crystal	space group	theory	result	expt.
Sr2NiWO6	I4/m	DFT (r2SCAN)	lattice constant a 5.556 Å; c-axis length 7.954 Å; density 6.950 g cm⁻³; average nearest-neighbor distance 2.073 Å; minimum first-shell distance around O 1.922 Å; longest center-to-vertex distance in the O coordination polyhedron 2.051 Å	a = 5.56, c = 7.919 Å (powder, X-ray diffraction); Sr2NiWO6 (tetragonal double perovskite, I4/m): density = 6.97 g/cm³ (powder, nanostructure, 292 K, X-ray density, nanocrystalline, 49 nm crystallites, XRD Rietveld refinement)
YTa7O19	P-6c2	hybrid DFT (HSE06)	calculated lowest direct bandgap 4.834 eV	-
Al5PtCoTa	Pmm2, #25	hybrid DFT (HSE06)	ΔHf -0.46 eV atom⁻¹	-
PbIr	Cmcm, #63	DFT (LDA)	calculated VBM–CBM gap 0.00 eV	-